[LDA] ordered GaTe0.5Se0.5 (P3m1, trigonal): formation energy per atom = -0.42 eV per atom
[PBE] Sn3Ge2Si (P3m1), N substituting for Si, 1 in 4: lattice constant a = 4.294 angstrom, unit-cell edge length c = 10.62 angstrom, average nearest-neighbor distance at the 4-coordinate dopant site = 2.273 angstrom, atomic volume change ΔΩ/Ω0 = -3.907 %
[PBE+D3(BJ)] niobium tungsten molybdenum sulfide (NbWMoS6) (Cm, monoclinic), 2D form, 2 layers thick: calculated Eg = 0.00 eV
[PET-OMat-S (machine-learned potential)] TiN (titanium nitride) (P-6m2, hexagonal): atomic volume = 9.9 Å^3/atom [measured: TiN (Fm-3m): volume 9.49 Å³/atom (diffraction)]